1. CuPt-ordered Ga2PAs, +1.5% biaxial strain in the (0001) plane: PBE (remark: without LO-TO splitting) highest phonon wavenumber at q = 0 (without LO–TO splitting) 334 cm^-1
2. PbSi2CGe2 [Imm2]: LDA (remark: without LO-TO splitting) highest phonon wavenumber at q = 0 (without LO–TO splitting) 823 cm^-1
3. polar orthorhombic ZrO2, -0.5% biaxial strain in the (001) plane: rigid-ion Morse (force field) (remark: without LO-TO splitting) highest phonon wavenumber at q = 0 (without LO–TO splitting) 902 cm^-1; vs experiment: unstrained ZrO2 (monoclinic, P21/c): highest zone-centre phonon = 753 cm⁻¹ (powder, Raman spectroscopy)
4. CoFe3 [P4/mmm]: MEAM (force field) (remark: without LO-TO splitting) highest phonon wavenumber at q = 0 (without LO–TO splitting) 294 cm^-1
5. B1 AlN: PBE (remark: without LO-TO splitting) highest phonon wavenumber at q = 0 (without LO–TO splitting) 449 cm^-1; vs experiment: AlN (F-43m): highest zone-centre phonon = 646 cm⁻¹ (film, infrared spectroscopic ellipsometry)
6. MoSeTe, two-dimensional crystal, +2.4% biaxial strain in its plane: PBE (remark: without LO-TO splitting) highest phonon wavenumber at q = 0 (without LO–TO splitting) 309 cm^-1
7. BaPbTi2O6 [P4/mmm]: PBEsol (remark: without LO-TO splitting) highest phonon wavenumber at q = 0 (without LO–TO splitting) 686 cm^-1
8. HfZr3O8 [I-42m], at 3 GPa: r2SCAN (remark: without LO-TO splitting) highest phonon wavenumber at q = 0 (without LO–TO splitting) 714 cm^-1
9. In2SbBi [P4mm], at 6 GPa: r²SCAN+D3(BJ) (remark: without LO-TO splitting) highest phonon wavenumber at q = 0 (without LO–TO splitting) 158 cm^-1
10. Cu2InAlO4 [P-3m1]: SevenNet-l3i5 (machine-learned potential) (remark: without LO-TO splitting) highest phonon wavenumber at q = 0 (without LO–TO splitting) 741 cm^-1
11. Pt2Al3 [P-3m1]: PBE (remark: without LO-TO splitting) highest phonon wavenumber at q = 0 (without LO–TO splitting) 343 cm^-1
12. HfVO4 [P21]: CHGNet 0.3.0 (machine-learned potential) (remark: doubtful: it relaxed to a cell whose proportions differ from the given one's by over 8%; without LO-TO splitting) highest phonon wavenumber at q = 0 (without LO–TO splitting) 695 cm^-1
13. Ba2ZrSnO6 [P4/mmm]: rigid-ion Morse (force field) (remark: without LO-TO splitting) highest phonon wavenumber at q = 0 (without LO–TO splitting) 839 cm^-1
14. In4P2AsSb [P-4m2], at 8 GPa: r2SCAN (remark: without LO-TO splitting) highest phonon wavenumber at q = 0 (without LO–TO splitting) 347 cm^-1
15. Hf2TiO6 [Immm]: PBEsol (remark: without LO-TO splitting) highest phonon wavenumber at q = 0 (without LO–TO splitting) 674 cm^-1
16. Ba2ZrNbO6 [P4/mmm]: SevenNet-0 (machine-learned potential) (remark: without LO-TO splitting) highest phonon wavenumber at q = 0 (without LO–TO splitting) 583 cm^-1